Simulation summary

Calculations on SrSnSe2 (space group P4/mmm) with r2SCAN yield a polycrystalline shear wave velocity of 2.286 km s⁻¹ and an elastic Debye temperature θ_D of 245.9 K.
Calculations on Na2HgSiSe3Te (space group Cm) with PET-MAD-S 1.6 (machine-learned potential) yield a cell volume per atom of 28.0 Å^3/atom.
Calculations on In4GaScAs6 (space group Pmm2) with Hartree-Fock yield a calculated electronic band gap of 6.43 eV.
With HSE06, we obtain for LaBi2O4Cl (space group P4/mmm) ((001) biaxial strain, ε = +1%) a calculated direct gap E_g,dir of 2.599 eV, an orientationally averaged effective hole mass (harmonic average) of 0.984 m0 and a median photon energy of the optical transitions of 7.399 eV. Experiment gives unstrained LaBi2O4Cl (P21/c) a band gap of 2.79 eV (powder, optical absorption edge).